We ran DFT (PBEsol) on WCo2Si (space group Fm-3m) and found that its average volume per atom is 11.9 A^3/atom. We ran DFT (PBEsol) on AlGa₂GdO₆ (space group Cm, no. 8) and found that its mass per unit volume is 5.697 g cm⁻³, its ⟨d_NN⟩ is 1.879 Å, its a-axis lattice constant is 10.97 Å, its b-axis length is 3.359 Å, its c lattice constant is 6.966 Å and its ∠(a, c) of the conventional cell is 107.6 degrees. When BaCl2 (space group Pnma) (-3.6% biaxial strain in the (001) plane) is calculated with PET-OMAD-S+D3(BJ) (machine-learned potential), the average volume per atom is 26.2 A^3/atom. When unstrained BaCl2 (Pnma) is measured, the volume is 29.24 Å³/atom (diffraction). We ran DFT (PBEsol) on Hf₂WNbO₈ (space group Immm, no. 71) (on the lattice of NbWTi2O8) and found that its theoretical energy band gap is 0.00 eV.